Computed values

DFT-PBE run on Sn2S3Te(1 1 0) surface (space group Imm2, #44), slab thickness = 16.3 Å finished: electron affinity χ = 5.43 eV
DFT (LDA) run on thortveitite-type indium germanate(1 1 0) surface, slab thickness = 15.7 Å finished: electron affinity χ = 6.17 eV
DFT-r2SCAN run on Al5InSb6(10-10) surface (space group P31m, #157), slab thickness = 6.5 Å finished: electron affinity χ = 4.54 eV
DFT-PBE run on wurtzite GaN (space group P63mc), (10-10) surface, 5.6 Å film finished: electron affinity χ = 3.91 eV [observed: electron affinity 4.06 eV ((10-10) face, scanning tunnelling spectroscopy in vacuum)]
PBE+D3(BJ) run on Janus SnSSe, freestanding sheet, 2-layer (remark: doubtful) finished: electron affinity χ = 5.54 eV
DFT (LDA) run on HfPt2Se6 (space group C2/m, #12), freestanding sheet, layer number N = 1 finished: electron affinity χ = 4.76 eV
RPBE+D3 run on In2GaSb3 (space group P3m1), (11-20) surface, 4.5 Å film finished: electron affinity χ = 3.38 eV
DFT-PBE run on nantokite (copper(I) chloride), (1 1 0) slab, slab thickness = 7.7 Å (remark: doubtful: the cells may differ in a second way, such as a distortion that only some of them made, so their differences needn't come from the stated change) finished: electron affinity χ = 3.49 eV
DFT-PBEsol run on SnPbS2 (space group P4/mmm), (110) surface, 8.8 Å film finished: electron affinity χ = 3.65 eV
DFT-r2SCAN run on CuPt-ordered AlGaAs2(11-20) surface (space group R3m, #160), slab thickness = 10.0 Å finished: electron affinity χ = 4.36 eV
PBE+D3 run on Sb2Se2Te, freestanding sheet finished: electron affinity χ = 4.75 eV
rSCAN run on Al2NP(11-20) surface (space group R3m, #160), slab thickness = 8.6 Å finished: electron affinity χ = 4.24 eV